Computed values

formula & symmetry & system & method & remark & result \\
\hline
Re$_2$CoOs & Cmcm & - & DFT (r2SCAN) & - & ρ 19.39 g/cm³; decomposition energy ΔE$_d$ (compound minus competing phases) 15 meV per atom; atomization energy per atom 7.03 eV per atom; Fermi-level density of states 0.37 per eV per atom \\
Li$_4$Sr$_2$BiSbI$_2$ & R3m & - & an optimally tuned hybrid (PBE-based, with a spin-orbit correction) & - & calculated difference between the minimum direct gap and the fundamental gap with the optimally tuned hybrid functional 1.13 eV \\
CdAs$_2$O$_6$ (cadmium metaarsenate) & P-31m & - & hybrid DFT (HSE06) & - & net magnetic moment μ 0.00 μB per atom \\
wollastonite (CaSiO3) & P-1 & - & an estimate of Ce³⁺'s light (r²SCAN+U ΔSCF and a learned potential's force constants, scaled to measurement) & - & estimated Ce³⁺ 5d→4f emission energy 3.45 eV \\
RbCa$_2$Th$_2$Ti$_4$VO$_{16}$ & P-1 & - & hybrid DFT (HSE06) & - & calculated energy band gap 1.80 eV \\
(111)-oriented Os$_2$Ga$_5$Si surface & Pnnm & - & RPBE & on (111), next to Os & E$_{ads}$(dissociated H$_2$, adjacent fragments, RPBE) -0.81 eV \\
(10-10)-oriented CaInN surface & P6$_3$mc & - & DFT (r2SCAN) & - & ionization potential (IP) 3.59 eV \\
V$_9$Mn$_8$Fe$_2$ & I4/mmm & - & DFT (r2SCAN) & - & formation energy -0.21 eV per atom \\
Sc$_2$Zr$_3$GeS$_{10}$ & C2/m & - & DFT (r2SCAN) & - & dominant facet family's share of the equilibrium crystal shape (ECS) area 78 %; ECS flatness 7.32; elongation of the Wulff shape 1.02; 5 nm particle formation energy -1.638 eV per atom \\
Na$_5$WSbSe$_8$ & C2 & - & DFT (r2SCAN) & - & formation energy -0.84 eV per atom \\
Zr$_2$As & Pnnm & ISPIN = 1 & r²SCAN+rVV10 & - & atomic volume 20.3 A^3/atom \\
LiFe$_7$Co$_{16}$Sn$_7$P & R3m & - & DFT (r2SCAN) & - & shear modulus of elasticity 79 GPa; tensile modulus 206 GPa \\
Zr$_2$Re$_7$N$_{14}$ & Amm2 & - & DFT (r2SCAN) & - & shear modulus of elasticity 111 GPa; tensile modulus 287 GPa \\
Li$_2$GeO$_3$ (lithium metagermanate) & C2/c & compare: mixture & PBEsol against the same mixture & - & E(compound) − E(competing-phase mixture) in PBEsol -55 meV per atom \\
YbNi$_2$ & Fd-3m & - & DFT (r2SCAN) & - & ρ 10.85 g/cm³; Fermi-level density of states 1.92 per eV per atom \\
TiSi2As2SeS & Pnma & - & DFT (r2SCAN) & - & atomic volume 23.3 A^3/atom \\
BaGdNi4Si4 & P4/mmm & - & DFT (r2SCAN) & - & net magnetic moment μ 0.00 μB per atom \\
Ba$_3$HgFe$_4$(SO$_4$)$_8$ & P-3 & - & r²SCAN+U & the magnetic order is undecided & net magnetic moment μ 0.12 μB per atom \\
W$_{16}$C$_{16}$H & Fmm2 & ISPIN = 1 & DFT (r2SCAN) & - & atomic volume 10.2 A^3/atom \\
Ni$_2$SnTe$_2$Se & P2$_1$ & - & DFT (r2SCAN) & - & bulk modulus B 87 GPa \\
CaHf(PO$_4$)$_2$ & C2/m & - & hybrid DFT (HSE06) & - & calculated energy band gap 6.24 eV \\
(010)-oriented GdBi$_6$Ge$_5$SbTe$_{14}$ surface & Cm & - & r²SCAN+rVV10 & - & E$_{surf}$ 0.48 J m⁻² \\
Sr$_2$FeTiO$_6$ & I4/m & - & hybrid DFT (HSE06) & - & calculated direct band gap 1.53 eV \\
(11-20)-oriented Ir$_5$Be$_3$Si$_2$ surface & R-3m & - & RPBE & - & RPBE adsorption energy of H -0.54 eV \\
Tl$_{11}$CuPa$_4$F$_{32}$ & Cm & - & PBE0 & - & calculated energy band gap 3.96 eV \\
CsNb$_9$C$_6$Se$_6$ & P-31m & - & DFT (r2SCAN) & - & shear modulus of elasticity 37 GPa; tensile modulus 94 GPa \\
GeAs$_2$Te$_4$ & R3m & - & rev-vdW-DF2 & - & atomic volume 27.8 A^3/atom \\
Tm16BiTe26 & C2/m & - & r²SCAN+rVV10 & - & atomic volume 33.5 A^3/atom \\
LaIr2Si2 & I4/mmm & - & DFT (r2SCAN) & - & ρ 10.91 g/cm³; decomposition energy ΔE$_d$ (compound minus competing phases) -87 meV per atom; atomization energy per atom 6.62 eV per atom; Fermi-level density of states 0.31 per eV per atom \\
Mo$_2$Al$_3$Si & C2 & - & DFT (r2SCAN) & - & bulk modulus B 172 GPa \\
(001)-oriented Ni$_{16}$TlAl$_{10}$P$_2$ surface & P4/mmm & ISPIN = 1 & DFT (r2SCAN) & - & E$_{vac}$ − E$_F$ 3.96 eV \\
Mg$_7$GeSe$_2$S$_6$ & Fm-3m & - & r²SCAN+rVV10 & - & net magnetic moment μ 0.00 μB per atom \\